Computed values

* AlOCl (Pmmn), sheet, 2 layers: HSE06@PBE VBM depth below vacuum 8.9 eV
* wurtzite InAs(10-10) slab, 11.3 Å film: DFT (PBE) VBM depth below vacuum 4.9 eV; vs measured: InAs (F-43m): ionisation energy = 5.3 eV (photoemission threshold)
* BiSc3Se2TeS3, sheet: DFT-LDA (remark: doubtful) VBM depth below vacuum 6.2 eV
* LaAlO3(1 0 0) slab (I4/mcm, #140), 8.1 Å film: DFT (PBE) VBM depth below vacuum 6.1 eV
* KYS2(11-20) slab (R-3m, #166), 8.1 Å film: SCAN VBM depth below vacuum 4.9 eV
* ZrSSe (P3m1, #156), nanosheet, 2 layers: DFT-LDA (remark: doubtful) VBM depth below vacuum 6.0 eV
* B4N3P (R-3m, #166), nanosheet, 1 layer: r2SCAN+D3(BJ) (remark: doubtful) VBM depth below vacuum 6.0 eV
* Cs2TeI6(1 1 1) slab (Fm-3m, #225), 6.7 Å film: DFT (PBEsol) VBM depth below vacuum 5.8 eV
* HfO2(0 1 0) slab (Pca21, #29), 15.0 Å film: DFT (PBEsol) VBM depth below vacuum 7.1 eV
* rock salt MgO(1 1 0) slab, 4.5 Å film: LAK VBM depth below vacuum 4.7 eV; vs measured: MgO (Fm-3m): ionisation energy = 6.7 eV (MIES)
* InGaPAs (Pmn21), (100) surface, 6.2 Å film: DFT (PBE) VBM depth below vacuum 5.2 eV
* cuprite Cu2O(1 1 1) slab, 4.9 Å film: DFT (PBEsol) VBM depth below vacuum 5.3 eV; vs measured: ionisation energy = 5.62 eV (cuprite, simple cubic, (111) face, 300 K, photoemission with 6 eV laser light)
* Al2SeS, S-site Bi in a sheet, 1 in 8: DFT (PBEsol) (remark: doubtful) VBM depth below vacuum 5.4 eV
* Sr2FeH6 (Fm-3m), (111) surface, 4.3 Å film: DFT (PBEsol) (remark: doubtful) VBM depth below vacuum 2.3 eV
* SnGeS2 (Pmc21, #26), nanosheet, 1 layer: PBE0@PBE (remark: doubtful) VBM depth below vacuum 5.7 eV
* Na2CdSnS4 (I-42m), (001) surface, 13.1 Å film: PBE+D3(BJ) VBM depth below vacuum 6.2 eV
* MgZn3S2Se2 (P3m1), (11-20) surface, 3.9 Å film: HSE06@PBE VBM depth below vacuum 7.0 eV
* rutile TiO2 (P42/mnm), (001) surface, 8.8 Å film: HSE03 VBM depth below vacuum 7.2 eV; vs measured: ionisation energy = 7.36 eV (single crystal, (001) face, photoelectron spectroscopy)
* Sn2Ge2Se3Te (Pm, #6), nanosheet, 1 layer: optB88-vdW (remark: doubtful) VBM depth below vacuum 4.3 eV
* wurtzite AlAs(11-20) slab, 10.1 Å film: DFT (PBEsol) VBM depth below vacuum 5.5 eV; vs measured: AlAs (F-43m): ionisation energy = 6 eV
* SnSiO4(0 1 0) slab (Cmmm, #65), 13.0 Å film: HSE06@PBE VBM depth below vacuum 8.6 eV
* In2PSb(11-20) slab (P3m1, #156), 4.4 Å film: PW91 VBM depth below vacuum 5.2 eV
* Ga2AlSbAs2(1 0 0) slab (Imm2, #44), 8.3 Å film: HSE06@PBE VBM depth below vacuum 5.1 eV
* galena (PbS) (Fm-3m), (001) surface, 18.0 Å film: hybrid DFT (HSE06) VBM depth below vacuum 4.9 eV; vs measured: PbS (Fm-3m): ionisation energy = 5 eV (photoemission threshold)
* ZrPtS2Se2, nanosheet: DFT (PBE) (remark: doubtful) VBM depth below vacuum 5.6 eV
* chalcopyrite ZnSiAs2(1 1 0) slab (I-42d, #122), 5.9 Å film: DFT (PBE) VBM depth below vacuum 5.2 eV
* AlIn2Se2S, nanosheet: SCAN (remark: doubtful) VBM depth below vacuum 6.2 eV
* beta-BaZn2As2(1 0 1) slab (I4/mmm, #139), 7.8 Å film: DFT (PBEsol) VBM depth below vacuum 4.5 eV
* Li2GaAlO4(0 1 0) slab (C2/m, #12), 7.1 Å film: r2SCAN+rVV10 VBM depth below vacuum 6.1 eV
* cinnabar HgTe(10-10) slab, 13.7 Å film: WC VBM depth below vacuum 4.6 eV; vs measured: HgTe (F-43m): ionisation energy = 5.5 eV (photoelectric threshold)
* InAlS3(10-10) slab (R-3, #148), 3.7 Å film: DFT (PBE) VBM depth below vacuum 6.3 eV
* CrSiTeS2, nanosheet: hybrid DFT (HSE06) (remark: not the ground state) VBM depth below vacuum 5.9 eV